Relaxed structures from a DFT study of Cu on Al's site in Al2O3 (R-3c)

They can include metastable forms and reference structures, such as a clean host or a free molecule. Learned potentials proposed many of the starting structures, and made any amorphous part.

A periodic cell (Al31CuO48, charge -2), relaxed in HSE06:
80
Lattice="-4.7595 -8.2436 0 -9.5189 0 0 -4.7595 -2.7479 -8.6638" pbc="T T T"
Al -14.277 -8.245 -8.418
Al -9.516 -8.229 -8.414
Al -11.885 -4.132 -8.413
Al -7.151 -4.129 -8.413
O -13.409 -9.591 -7.58
O -8.461 -9.42 -7.613
O -11.165 -8.354 -7.576
O -15.877 -8.32 -7.579
O -13.543 -6.822 -7.581
O -8.775 -6.735 -7.579
O -10.96 -5.52 -7.58
O -6.217 -5.495 -7.578
O -13.443 -4.447 -7.612
O -8.816 -4.234 -7.58
O -11.169 -2.64 -7.577
O -6.645 -2.619 -7.614
Cu -4.758 -2.746 -7.283
Al -11.918 -6.883 -6.733
Al -7.114 -6.882 -6.733
Al -9.517 -2.724 -6.734
Al -9.517 -5.497 -6.256
Al -16.726 -9.661 -6.246
Al -11.826 -9.661 -6.246
Al -14.277 -5.416 -6.248
O -15.014 -9.731 -5.404
O -12.621 -8.144 -5.406
O -7.859 -8.121 -5.399
O -15.193 -6.864 -5.404
O -10.437 -6.865 -5.407
O -12.617 -5.622 -5.398
O -7.873 -5.612 -5.405
O -10.24 -4.017 -5.407
O -8.076 -2.751 -5.397
O -10.304 -9.658 -5.301
O -5.52 -4.102 -5.3
O -12.726 -2.736 -5.3
Al -14.275 -8.245 -4.585
Al -9.518 -8.243 -4.558
Al -11.893 -4.123 -4.558
Al -7.137 -4.126 -4.559
Al -4.759 -2.75 -4.268
Al -11.9 -6.872 -4.092
Al -7.135 -6.874 -4.091
Al -9.517 -2.746 -4.09
O -8.794 -6.971 -3.251
O -11.156 -5.384 -3.251
O -8.599 -4.134 -3.251
O -10.994 -8.214 -3.2
O -6.21 -8.247 -3.243
O -13.55 -6.983 -3.242
O -6.425 -5.416 -3.2
O -3.823 -4.117 -3.243
O -11.131 -2.859 -3.198
O -6.409 -2.873 -3.242
O -8.788 -1.259 -3.242
O -4.04 -1.256 -3.243
Al -9.517 -5.497 -2.397
Al -4.743 -5.482 -2.412
Al -7.13 -1.394 -2.412
Al -2.397 -1.37 -2.414
Al -9.531 -8.253 -1.938
Al -14.276 -8.245 -1.906
Al -11.895 -4.108 -1.937
Al -7.123 -4.133 -1.936
O -12.625 -8.358 -1.066
O -7.89 -8.358 -1.123
O -10.249 -6.759 -1.089
O -5.486 -6.761 -1.066
O -12.806 -5.477 -1.123
O -8.06 -5.502 -1.087
O -10.24 -4.233 -1.087
O -5.479 -4.236 -1.073
O -7.854 -2.66 -1.125
O -3.109 -2.632 -1.074
O -10.44 -1.375 -1.066
O -5.682 -1.382 -1.073
Al -7.172 -6.886 -0.226
Al -11.89 -6.832 -0.226
Al -9.484 -2.772 -0.225
Al -4.756 -2.75 -0.23

A periodic cell (Al31CuO48, net moment 2 μB), relaxed in DD-RSH-CAM:
80
Lattice="-4.7595 -8.2436 0 -9.5189 0 0 -4.7595 -2.7479 -8.6638" pbc="T T T"
Al -14.276 -8.245 -8.425
Al -9.523 -8.24 -8.428
Al -11.888 -4.12 -8.429
Al -7.138 -4.131 -8.428
O -13.359 -9.616 -7.583
O -8.569 -9.584 -7.592
O -15.922 -8.351 -7.583
O -11.171 -8.357 -7.581
O -13.547 -6.764 -7.583
O -8.79 -6.753 -7.585
O -10.969 -5.498 -7.585
O -6.211 -5.499 -7.581
O -13.529 -4.274 -7.591
O -8.79 -4.237 -7.584
O -11.168 -2.632 -7.581
O -6.451 -2.632 -7.592
Al -11.894 -6.871 -6.74
Al -7.138 -6.869 -6.74
Al -9.517 -2.751 -6.74
Cu -4.757 -2.75 -6.711
Al -16.655 -9.615 -6.266
Al -11.901 -9.62 -6.266
Al -14.273 -5.5 -6.266
Al -9.517 -5.497 -6.261
O -15.003 -9.734 -5.418
O -10.259 -9.725 -5.395
O -12.625 -8.132 -5.418
O -7.861 -8.132 -5.415
O -15.2 -6.872 -5.417
O -10.44 -6.872 -5.415
O -12.625 -5.616 -5.414
O -7.864 -5.611 -5.415
O -10.246 -4.011 -5.416
O -5.485 -4.028 -5.395
O -12.806 -2.741 -5.395
O -8.065 -2.746 -5.414
Al -14.276 -8.245 -4.575
Al -9.509 -8.234 -4.569
Al -11.89 -4.136 -4.568
Al -7.151 -4.122 -4.569
Al -11.897 -6.874 -4.094
Al -7.134 -6.869 -4.094
Al -9.519 -2.747 -4.094
Al -4.757 -2.749 -4.085
O -6.211 -8.244 -3.251
O -13.548 -6.985 -3.251
O -8.789 -6.982 -3.252
O -11.168 -5.383 -3.252
O -8.593 -4.124 -3.252
O -8.79 -1.259 -3.251
O -10.972 -8.245 -3.248
O -6.409 -5.382 -3.248
O -3.829 -4.122 -3.247
O -11.169 -2.862 -3.248
O -6.409 -2.866 -3.247
O -4.032 -1.258 -3.247
Al -9.516 -5.497 -2.408
Al -4.753 -5.498 -2.409
Al -7.139 -1.379 -2.409
Al -2.379 -1.371 -2.409
Al -14.276 -8.245 -1.924
Al -9.519 -8.246 -1.926
Al -11.896 -4.121 -1.926
Al -7.135 -4.125 -1.926
O -12.624 -8.361 -1.084
O -7.869 -8.361 -1.09
O -10.246 -6.758 -1.086
O -5.484 -6.758 -1.085
O -12.819 -5.494 -1.089
O -8.061 -5.5 -1.085
O -10.242 -4.237 -1.085
O -5.482 -4.238 -1.084
O -7.862 -2.64 -1.09
O -3.107 -2.635 -1.084
O -10.442 -1.375 -1.084
O -5.682 -1.377 -1.084
Al -11.898 -6.87 -0.246
Al -7.137 -6.874 -0.246
Al -9.515 -2.749 -0.246
Al -4.757 -2.75 -0.239

A periodic cell (Al31CuO48, charge -1, net moment 1 μB), relaxed in DD-RSH-CAM with forces of up to 0.16 eV/Å left:
80
Lattice="-4.7595 -8.2436 0 -9.5189 0 0 -4.7595 -2.7479 -8.6638" pbc="T T T"
Al -14.275 -8.237 -8.421
Al -9.508 -8.234 -8.423
Al -11.893 -4.128 -8.425
Al -7.156 -4.12 -8.427
O -13.389 -9.596 -7.58
O -8.496 -9.501 -7.624
O -11.165 -8.358 -7.584
O -15.889 -8.331 -7.579
O -13.544 -6.776 -7.581
O -8.782 -6.738 -7.583
O -10.968 -5.506 -7.582
O -6.219 -5.489 -7.579
O -13.514 -4.317 -7.615
O -8.81 -4.237 -7.585
O -11.173 -2.64 -7.578
O -6.574 -2.619 -7.628
Cu -4.763 -2.747 -6.832
Al -11.902 -6.878 -6.74
Al -7.126 -6.876 -6.737
Al -9.521 -2.738 -6.739
Al -16.68 -9.63 -6.257
Al -11.885 -9.64 -6.27
Al -14.272 -5.473 -6.255
Al -9.515 -5.497 -6.26
O -15.002 -9.736 -5.411
O -10.265 -9.713 -5.395
O -12.624 -8.135 -5.416
O -7.865 -8.125 -5.409
O -15.199 -6.872 -5.409
O -10.44 -6.871 -5.417
O -12.614 -5.618 -5.409
O -7.865 -5.614 -5.412
O -10.236 -4.015 -5.411
O -8.069 -2.755 -5.409
O -5.495 -4.093 -5.323
O -12.741 -2.732 -5.32
Al -9.52 -8.251 -4.574
Al -14.275 -8.249 -4.581
Al -11.883 -4.124 -4.562
Al -7.134 -4.129 -4.561
Al -4.752 -2.761 -4.161
Al -11.896 -6.872 -4.096
Al -7.139 -6.874 -4.094
Al -9.513 -2.748 -4.093
O -6.21 -8.246 -3.25
O -13.549 -6.985 -3.25
O -8.796 -6.98 -3.256
O -11.159 -5.382 -3.255
O -8.59 -4.13 -3.252
O -4.04 -1.259 -3.252
O -10.983 -8.237 -3.237
O -6.42 -5.404 -3.218
O -3.82 -4.121 -3.242
O -11.142 -2.863 -3.215
O -6.409 -2.869 -3.241
O -8.788 -1.26 -3.249
Al -9.516 -5.498 -2.403
Al -4.746 -5.49 -2.409
Al -7.136 -1.386 -2.41
Al -2.388 -1.371 -2.413
Al -14.276 -8.248 -1.922
Al -9.53 -8.249 -1.942
Al -11.895 -4.113 -1.932
Al -7.13 -4.132 -1.929
O -12.624 -8.36 -1.077
O -7.888 -8.361 -1.12
O -10.251 -6.756 -1.093
O -5.476 -6.763 -1.075
O -12.811 -5.482 -1.111
O -8.065 -5.502 -1.085
O -10.242 -4.234 -1.084
O -5.48 -4.238 -1.079
O -7.86 -2.648 -1.106
O -3.109 -2.631 -1.08
O -10.444 -1.372 -1.075
O -5.687 -1.377 -1.082
Al -7.156 -6.886 -0.244
Al -11.895 -6.847 -0.234
Al -9.504 -2.751 -0.233
Al -4.761 -2.749 -0.238

A periodic cell (Al31CuO48, charge -2), relaxed in DD-RSH-CAM with forces of up to 0.17 eV/Å left:
80
Lattice="-4.7595 -8.2436 0 -9.5189 0 0 -4.7595 -2.7479 -8.6638" pbc="T T T"
Al -14.278 -8.245 -8.419
Al -9.51 -8.226 -8.415
Al -11.885 -4.138 -8.415
Al -7.157 -4.125 -8.413
O -13.413 -9.59 -7.582
O -8.451 -9.413 -7.623
O -11.161 -8.358 -7.576
O -15.874 -8.316 -7.581
O -13.542 -6.825 -7.583
O -8.774 -6.73 -7.578
O -10.956 -5.523 -7.58
O -6.215 -5.49 -7.578
O -13.441 -4.458 -7.621
O -8.82 -4.235 -7.579
O -11.174 -2.64 -7.577
O -6.655 -2.614 -7.623
Cu -4.757 -2.747 -7.262
Al -11.918 -6.886 -6.733
Al -7.111 -6.88 -6.732
Al -9.52 -2.722 -6.734
Al -9.517 -5.497 -6.257
Al -14.273 -5.417 -6.251
Al -16.729 -9.658 -6.248
Al -11.828 -9.664 -6.248
O -15.012 -9.733 -5.403
O -12.62 -8.142 -5.405
O -7.859 -8.117 -5.399
O -15.195 -6.865 -5.403
O -10.439 -6.866 -5.407
O -12.613 -5.624 -5.399
O -7.871 -5.614 -5.405
O -10.24 -4.015 -5.408
O -8.08 -2.754 -5.397
O -10.309 -9.656 -5.295
O -5.518 -4.107 -5.294
O -12.722 -2.733 -5.293
Al -14.275 -8.245 -4.584
Al -9.52 -8.244 -4.556
Al -11.892 -4.122 -4.557
Al -7.135 -4.128 -4.558
Al -4.759 -2.75 -4.27
Al -11.899 -6.871 -4.094
Al -7.136 -6.873 -4.093
Al -9.517 -2.747 -4.092
O -8.796 -6.972 -3.251
O -11.156 -5.381 -3.252
O -8.596 -4.135 -3.252
O -10.994 -8.215 -3.2
O -6.209 -8.246 -3.243
O -13.55 -6.984 -3.242
O -6.424 -5.415 -3.199
O -3.818 -4.121 -3.243
O -11.132 -2.857 -3.197
O -6.415 -2.875 -3.242
O -8.789 -1.258 -3.243
O -4.038 -1.249 -3.243
Al -9.517 -5.497 -2.397
Al -4.741 -5.483 -2.409
Al -7.131 -1.395 -2.409
Al -2.397 -1.368 -2.411
Al -9.533 -8.253 -1.94
Al -14.276 -8.245 -1.912
Al -11.894 -4.106 -1.939
Al -7.122 -4.135 -1.939
O -12.629 -8.361 -1.06
O -7.893 -8.36 -1.126
O -10.249 -6.757 -1.091
O -5.481 -6.764 -1.061
O -12.806 -5.474 -1.126
O -8.063 -5.503 -1.089
O -10.238 -4.234 -1.089
O -5.476 -4.239 -1.073
O -7.852 -2.662 -1.129
O -3.107 -2.63 -1.073
O -10.44 -1.37 -1.06
O -5.685 -1.383 -1.072
Al -7.177 -6.887 -0.226
Al -11.888 -6.829 -0.225
Al -9.481 -2.775 -0.224
Al -4.756 -2.75 -0.228

A periodic cell (Al31CuO48, charge +2), relaxed in HSE06 with forces of up to 0.25 eV/Å left:
80
Lattice="-4.7595 -8.2436 0 -9.5189 0 0 -4.7595 -2.7479 -8.6638" pbc="T T T"
Al -9.554 -8.208 -8.455
Al -14.27 -8.253 -8.442
Al -7.137 -4.165 -8.437
Al -11.863 -4.112 -8.431
O -13.335 -9.638 -7.589
O -15.946 -8.363 -7.589
O -11.169 -8.374 -7.578
O -8.794 -6.764 -7.585
O -13.54 -6.746 -7.593
O -10.973 -5.496 -7.581
O -6.198 -5.503 -7.573
O -8.778 -4.243 -7.582
O -11.171 -2.627 -7.574
O -8.571 -9.565 -7.543
O -13.538 -4.218 -7.521
O -6.395 -2.662 -7.514
Al -11.879 -6.877 -6.74
Al -7.152 -6.866 -6.736
Al -9.514 -2.771 -6.738
Cu -4.754 -2.763 -6.63
Al -16.608 -9.599 -6.26
Al -11.937 -9.615 -6.268
Al -14.265 -5.568 -6.272
Al -9.519 -5.504 -6.258
O -10.256 -9.782 -5.401
O -14.997 -9.739 -5.416
O -12.625 -8.141 -5.419
O -7.859 -8.145 -5.415
O -15.2 -6.889 -5.417
O -10.434 -6.887 -5.417
O -12.629 -5.625 -5.418
O -7.866 -5.615 -5.413
O -10.253 -4.018 -5.417
O -8.062 -2.753 -5.413
O -12.842 -2.731 -5.402
O -5.463 -4.06 -5.348
Al -14.27 -8.254 -4.561
Al -9.478 -8.209 -4.552
Al -11.877 -4.188 -4.554
Al -7.217 -4.123 -4.54
Al -11.896 -6.897 -4.093
Al -7.119 -6.877 -4.09
Al -9.533 -2.743 -4.089
Al -4.758 -2.748 -3.974
O -10.957 -8.274 -3.273
O -6.395 -5.369 -3.275
O -11.192 -2.869 -3.273
O -6.209 -8.247 -3.243
O -13.542 -6.995 -3.245
O -8.771 -6.987 -3.244
O -11.172 -5.406 -3.247
O -8.606 -4.117 -3.24
O -3.832 -4.139 -3.247
O -6.423 -2.864 -3.235
O -8.794 -1.268 -3.242
O -4.015 -1.259 -3.239
Al -9.517 -5.506 -2.421
Al -4.751 -5.516 -2.414
Al -7.148 -1.371 -2.405
Al -2.362 -1.376 -2.405
Al -14.277 -8.251 -1.921
Al -9.497 -8.255 -1.911
Al -11.903 -4.135 -1.917
Al -7.142 -4.108 -1.905
O -12.623 -8.358 -1.071
O -7.842 -8.364 -1.059
O -10.228 -6.768 -1.09
O -5.484 -6.765 -1.069
O -12.827 -5.514 -1.075
O -8.059 -5.489 -1.089
O -10.254 -4.254 -1.09
O -5.486 -4.235 -1.089
O -7.876 -2.623 -1.058
O -3.103 -2.646 -1.085
O -10.437 -1.385 -1.073
O -5.678 -1.375 -1.083
Al -11.866 -6.883 -0.288
Al -7.137 -6.848 -0.276
Al -9.542 -2.774 -0.28
Al -4.754 -2.746 -0.239

A periodic cell (Al31CuO48, charge +1, net moment 3 μB), relaxed in HSE06:
80
Lattice="-4.7595 -8.2436 0 -9.5189 0 0 -4.7595 -2.7479 -8.6638" pbc="T T T"
Al -11.772 -4.108 -8.489
Al -14.276 -8.256 -8.43
Al -9.527 -8.238 -8.428
Al -7.133 -4.127 -8.412
O -13.47 -4.142 -7.697
O -13.362 -9.606 -7.577
O -8.555 -9.553 -7.581
O -15.916 -8.339 -7.58
O -11.172 -8.349 -7.581
O -8.793 -6.75 -7.589
O -13.556 -6.718 -7.59
O -10.967 -5.492 -7.593
O -6.185 -5.49 -7.558
O -8.788 -4.237 -7.58
O -11.153 -2.625 -7.59
O -6.47 -2.624 -7.581
Al -11.896 -6.858 -6.754
Al -7.166 -6.88 -6.739
Al -9.513 -2.746 -6.736
Cu -4.765 -2.711 -6.687
Al -16.646 -9.604 -6.26
Al -11.92 -9.609 -6.268
Al -9.518 -5.49 -6.256
Al -14.358 -5.584 -6.193
O -12.659 -5.556 -5.491
O -15.008 -9.736 -5.41
O -10.288 -9.716 -5.373
O -12.639 -8.115 -5.419
O -7.878 -8.132 -5.413
O -15.226 -6.916 -5.386
O -10.459 -6.858 -5.416
O -7.865 -5.613 -5.418
O -5.48 -4.057 -5.389
O -10.252 -4.013 -5.42
O -12.797 -2.72 -5.376
O -8.068 -2.747 -5.411
Al -14.277 -8.27 -4.554
Al -9.514 -8.226 -4.569
Al -11.891 -4.132 -4.571
Al -7.161 -4.124 -4.567
Al -11.899 -6.891 -4.089
Al -7.142 -6.884 -4.078
Al -9.526 -2.756 -4.094
Al -4.757 -2.751 -4.065
O -10.979 -8.254 -3.251
O -13.547 -6.983 -3.252
O -11.18 -5.396 -3.271
O -8.599 -4.127 -3.252
O -3.834 -4.127 -3.253
O -6.41 -2.873 -3.252
O -6.213 -8.258 -3.229
O -8.793 -6.984 -3.249
O -6.411 -5.394 -3.249
O -11.166 -2.862 -3.24
O -8.793 -1.267 -3.245
O -4.032 -1.264 -3.244
Al -9.523 -5.502 -2.418
Al -4.757 -5.502 -2.405
Al -7.141 -1.394 -2.439
Al -2.388 -1.381 -2.406
Al -14.28 -8.246 -1.916
Al -9.503 -8.244 -1.929
Al -11.905 -4.133 -1.94
Al -7.131 -4.135 -1.927
O -12.621 -8.364 -1.066
O -7.854 -8.364 -1.087
O -10.245 -6.766 -1.091
O -5.481 -6.763 -1.077
O -12.817 -5.499 -1.093
O -8.063 -5.497 -1.081
O -10.255 -4.259 -1.1
O -5.479 -4.239 -1.087
O -7.854 -2.642 -1.092
O -3.083 -2.643 -1.08
O -5.654 -1.385 -1.102
O -10.402 -1.379 -1.032
Al -9.517 -2.814 -0.29
Al -11.888 -6.85 -0.241
Al -7.138 -6.869 -0.247
Al -4.727 -2.764 -0.246

A periodic cell (Al31CuO48, charge +2), relaxed in DD-RSH-CAM:
80
Lattice="-4.7595 -8.2436 0 -9.5189 0 0 -4.7595 -2.7479 -8.6638" pbc="T T T"
Al -14.275 -8.252 -8.435
Al -9.549 -8.229 -8.436
Al -7.137 -4.168 -8.435
Al -11.858 -4.11 -8.437
O -13.331 -9.641 -7.589
O -15.949 -8.369 -7.592
O -11.178 -8.377 -7.579
O -8.795 -6.767 -7.581
O -13.542 -6.738 -7.591
O -10.971 -5.495 -7.583
O -6.193 -5.505 -7.579
O -8.779 -4.246 -7.581
O -11.174 -2.624 -7.579
O -8.627 -9.636 -7.514
O -13.536 -4.208 -7.512
O -6.377 -2.666 -7.514
Al -11.878 -6.871 -6.74
Al -7.148 -6.866 -6.74
Al -9.518 -2.772 -6.74
Cu -4.755 -2.755 -6.615
Al -16.612 -9.585 -6.272
Al -11.949 -9.607 -6.271
Al -14.263 -5.56 -6.27
Al -9.515 -5.503 -6.261
O -10.257 -9.779 -5.408
O -15.001 -9.738 -5.419
O -12.626 -8.137 -5.418
O -7.857 -8.137 -5.415
O -15.198 -6.88 -5.417
O -10.435 -6.884 -5.417
O -12.625 -5.624 -5.414
O -7.859 -5.61 -5.418
O -10.252 -4.018 -5.418
O -5.439 -4.004 -5.409
O -8.064 -2.751 -5.415
O -12.853 -2.721 -5.409
Al -14.274 -8.252 -4.558
Al -9.473 -8.196 -4.546
Al -11.867 -4.195 -4.545
Al -7.206 -4.121 -4.545
Al -11.899 -6.898 -4.093
Al -7.115 -6.87 -4.093
Al -9.532 -2.742 -4.093
Al -4.756 -2.754 -3.96
O -10.953 -8.273 -3.277
O -6.398 -5.364 -3.277
O -11.193 -2.873 -3.276
O -6.207 -8.247 -3.244
O -13.544 -6.996 -3.243
O -8.77 -6.987 -3.244
O -11.174 -5.406 -3.243
O -8.602 -4.116 -3.244
O -3.83 -4.141 -3.24
O -6.418 -2.865 -3.238
O -8.794 -1.266 -3.244
O -4.016 -1.261 -3.239
Al -9.515 -5.504 -2.417
Al -4.761 -5.519 -2.407
Al -7.147 -1.369 -2.407
Al -2.358 -1.379 -2.406
Al -14.275 -8.251 -1.92
Al -9.496 -8.257 -1.909
Al -11.908 -4.144 -1.909
Al -7.14 -4.111 -1.909
O -12.618 -8.361 -1.074
O -7.839 -8.367 -1.058
O -10.224 -6.769 -1.089
O -5.49 -6.764 -1.074
O -12.832 -5.525 -1.059
O -8.065 -5.486 -1.089
O -10.255 -4.258 -1.09
O -5.487 -4.244 -1.084
O -7.875 -2.62 -1.06
O -3.102 -2.647 -1.083
O -10.437 -1.387 -1.074
O -5.677 -1.379 -1.084
Al -11.86 -6.888 -0.284
Al -7.143 -6.842 -0.283
Al -9.543 -2.782 -0.285
Al -4.755 -2.756 -0.237

A periodic cell (Al31CuO48, charge +2), relaxed in DD-RSH-CAM with forces of up to 0.18 eV/Å left:
80
Lattice="-4.7595 -8.2436 0 -9.5189 0 0 -4.7595 -2.7479 -8.6638" pbc="T T T"
Al -9.613 -8.154 -8.487
Al -7.177 -4.271 -8.505
Al -14.276 -8.241 -8.43
Al -11.893 -4.113 -8.405
O -8.727 -9.619 -7.692
O -6.382 -2.774 -7.671
O -13.31 -9.641 -7.577
O -15.954 -8.402 -7.573
O -11.198 -8.378 -7.559
O -13.549 -6.78 -7.57
O -8.807 -6.776 -7.587
O -10.964 -5.493 -7.578
O -6.216 -5.539 -7.584
O -13.53 -4.286 -7.554
O -8.773 -4.259 -7.595
O -11.177 -2.614 -7.546
Al -7.151 -6.894 -6.738
Al -11.895 -6.839 -6.727
Al -9.471 -2.786 -6.743
Cu -4.733 -2.819 -6.594
Al -14.271 -5.549 -6.256
Al -16.487 -9.638 -6.162
Al -11.945 -9.491 -6.165
Al -9.511 -5.514 -6.246
O -7.879 -8.2 -5.473
O -7.975 -2.758 -5.484
O -14.907 -9.736 -5.377
O -10.274 -9.741 -5.406
O -12.645 -8.083 -5.37
O -15.213 -6.9 -5.405
O -10.44 -6.881 -5.416
O -12.614 -5.607 -5.407
O -7.858 -5.636 -5.415
O -5.457 -4.057 -5.367
O -10.212 -4.002 -5.417
O -12.78 -2.719 -5.39
Al -9.506 -8.24 -4.568
Al -11.872 -4.142 -4.563
Al -7.139 -4.134 -4.566
Al -14.27 -8.219 -4.518
Al -11.889 -6.864 -4.072
Al -7.126 -6.859 -4.083
Al -9.511 -2.745 -4.062
Al -4.759 -2.752 -4.016
O -8.781 -6.988 -3.268
O -8.583 -4.118 -3.265
O -4.035 -1.26 -3.251
O -10.972 -8.245 -3.235
O -6.215 -8.244 -3.246
O -13.549 -6.982 -3.218
O -11.157 -5.381 -3.249
O -6.403 -5.383 -3.239
O -3.819 -4.122 -3.245
O -11.165 -2.855 -3.248
O -6.409 -2.863 -3.234
O -8.778 -1.262 -3.222
Al -9.508 -5.496 -2.421
Al -4.743 -5.491 -2.431
Al -7.134 -1.375 -2.39
Al -2.384 -1.367 -2.433
Al -14.277 -8.254 -1.907
Al -9.515 -8.252 -1.935
Al -11.893 -4.135 -1.931
Al -7.151 -4.105 -1.936
O -7.871 -8.375 -1.095
O -10.216 -6.76 -1.083
O -12.836 -5.499 -1.087
O -8.071 -5.482 -1.096
O -10.249 -4.243 -1.078
O -5.505 -4.229 -1.091
O -3.131 -2.658 -1.104
O -7.866 -2.627 -1.074
O -10.449 -1.38 -1.057
O -5.695 -1.361 -1.072
O -12.643 -8.333 -1.022
O -5.509 -6.791 -1.017
Al -7.21 -6.85 -0.288
Al -11.839 -6.845 -0.286
Al -9.507 -2.769 -0.24
Al -4.789 -2.735 -0.244

A periodic cell (Al31CuO48, charge +1, net moment 1 μB), relaxed in DD-RSH-CAM:
80
Lattice="-4.7595 -8.2436 0 -9.5189 0 0 -4.7595 -2.7479 -8.6638" pbc="T T T"
Al -11.757 -4.098 -8.517
Al -14.278 -8.266 -8.429
Al -9.527 -8.241 -8.431
Al -7.122 -4.122 -8.408
O -13.452 -4.151 -7.672
O -13.357 -9.609 -7.576
O -8.572 -9.571 -7.578
O -15.923 -8.347 -7.58
O -11.177 -8.346 -7.58
O -8.796 -6.751 -7.586
O -13.562 -6.716 -7.594
O -10.97 -5.482 -7.6
O -6.18 -5.493 -7.553
O -8.781 -4.238 -7.581
O -11.15 -2.623 -7.595
O -6.445 -2.618 -7.575
Al -11.898 -6.851 -6.757
Al -7.17 -6.886 -6.737
Al -9.514 -2.749 -6.735
Cu -4.782 -2.675 -6.65
Al -16.647 -9.605 -6.259
Al -11.932 -9.6 -6.263
Al -9.522 -5.484 -6.259
Al -14.377 -5.589 -6.179
O -12.672 -5.555 -5.494
O -15.009 -9.737 -5.41
O -10.286 -9.715 -5.379
O -12.645 -8.106 -5.419
O -7.882 -8.131 -5.412
O -15.234 -6.919 -5.382
O -10.464 -6.853 -5.419
O -7.867 -5.618 -5.419
O -10.255 -4.008 -5.42
O -5.484 -4.033 -5.407
O -12.816 -2.721 -5.388
O -8.07 -2.745 -5.41
Al -14.282 -8.272 -4.55
Al -9.524 -8.226 -4.569
Al -11.899 -4.125 -4.577
Al -7.158 -4.126 -4.57
Al -11.899 -6.886 -4.092
Al -7.143 -6.884 -4.075
Al -9.526 -2.758 -4.095
Al -4.753 -2.749 -4.046
O -10.974 -8.25 -3.255
O -13.547 -6.986 -3.255
O -11.183 -5.389 -3.273
O -8.597 -4.129 -3.253
O -6.409 -2.875 -3.255
O -6.211 -8.26 -3.225
O -8.795 -6.989 -3.25
O -6.411 -5.39 -3.249
O -3.833 -4.128 -3.249
O -11.168 -2.865 -3.242
O -8.791 -1.265 -3.248
O -4.03 -1.257 -3.24
Al -9.523 -5.504 -2.419
Al -4.758 -5.507 -2.402
Al -7.139 -1.389 -2.449
Al -2.383 -1.383 -2.402
Al -14.273 -8.247 -1.914
Al -9.5 -8.244 -1.928
Al -11.906 -4.135 -1.941
Al -7.13 -4.137 -1.928
O -12.612 -8.369 -1.075
O -7.846 -8.369 -1.083
O -10.242 -6.766 -1.089
O -5.478 -6.763 -1.077
O -12.818 -5.5 -1.091
O -8.065 -5.498 -1.079
O -10.253 -4.267 -1.105
O -5.475 -4.242 -1.09
O -7.85 -2.643 -1.097
O -3.075 -2.641 -1.077
O -5.644 -1.39 -1.106
O -10.387 -1.383 -1.022
Al -9.514 -2.834 -0.302
Al -11.892 -6.858 -0.243
Al -7.133 -6.869 -0.244
Al -4.719 -2.771 -0.244
